Calculated properties

rock-salt LuS (Fm-3m) by PET-OMAD-S (machine-learned potential) => atomic volume 18.8 A^3/atom [experiment: volume 19.12 Å³/atom (diffraction)]
Sr₂OS (R3̄m, #166) by WC => atomic volume 21.4 A^3/atom
GaHO₂, freestanding sheet by PBEsol+D4 => lowest optical phonon frequency at Γ (imaginary shown as negative) 69.37 cm-1
CuAl2-type CrSb₂ (I4/mcm, #140), spins alternating (110) planes by MS2 (remark: doubtful: it includes the strain energy of another functional's geometry) => ΔE vs. ferromagnetic start -20.42 meV per Cr atom
zinc-blende InP (F-43m), +2% uniaxial strain along [111], other dimensions held by Vashishta (force field) (remark: without LO-TO splitting) => highest phonon wavenumber at q = 0 (without LO–TO splitting) 307 cm-1 [experiment: unstrained InP (zincblende, F-43m): highest zone-centre phonon 308.2 cm⁻¹ (4.2 K, quoted from earlier work)]
GeSiO4 (Cmmm) by HSE06@PBE => theoretical bandgap 5.37 eV
CGe₄Si₇ (Cm, #8) by r²SCAN => crystal density 3.624 g/cm^3, ⟨dNN⟩ 2.235 angstrom, lattice parameter a 14.05 angstrom, lattice parameter b 3.750 angstrom, unit cell dimension c 9.039 angstrom, lattice parameter β (conventional cell) 106.2 deg
Cs2VFeF8 (P2/c) by PBE+U => lattice parameter a 7.923 angstrom, lattice parameter b 6.700 angstrom, unit cell dimension c 11.20 angstrom, lattice parameter β (conventional cell) 134.9 deg
BiMn₄CaO₇ (C2, #5) by PBE+U => lattice parameter a 9.037 angstrom, lattice parameter b 9.133 angstrom, unit cell dimension c 6.366 angstrom, lattice parameter β (conventional cell) 134.5 deg
HfSc₂BaO₆ (R32, #155) by MACE-MPA-0 (machine-learned potential) (remark: without LO-TO splitting) => highest phonon wavenumber at q = 0 (without LO–TO splitting) 709 cm-1
Ta2O5 (Cmmm), +2% biaxial strain in the (100) plane, other dimensions held by PET-MAD-S 1.6 (machine-learned potential) => strain-induced change in total energy 18.37 meV per atom, average in-plane normal stress (+ tensile, − compressive) 10.20 GPa
phenacite-type Ge₃N₄, +2.4% biaxial strain in the (0001) plane, other dimensions held by HSE06@PBE => theoretical bandgap 2.75 eV
Al₃P₂As (P3m1, #156) by r2SCAN+D3(BJ) => E_form -0.68 eV per atom
V₂MnCoO₇ (C2, #5), +3% uniaxial strain along [010], other dimensions held by PBEsol => DOS within ~0.4 eV of EF 0.492 states/eV per atom, spin polarisation in the vicinity of the Fermi level -52.71 %, largest on-site spin moment 3.736 μB, strain-induced change in total energy 3.968 meV per atom, applied uniaxial stress (σ > 0 for tension) 3.858 GPa
defect chalcopyrite Ga₂ZnSe₄, +0.75% shear strain between [110] and [001] by PBEsol => theoretical bandgap 1.42 eV [experiment: unstrained Ga2ZnSe4 (defect chalcopyrite, I-4): band gap 2.2 eV (298 K, approximate)]
PbSi₄C₅ (P3m1, #156) by PBE => theoretical minimum vertical band gap 1.311 eV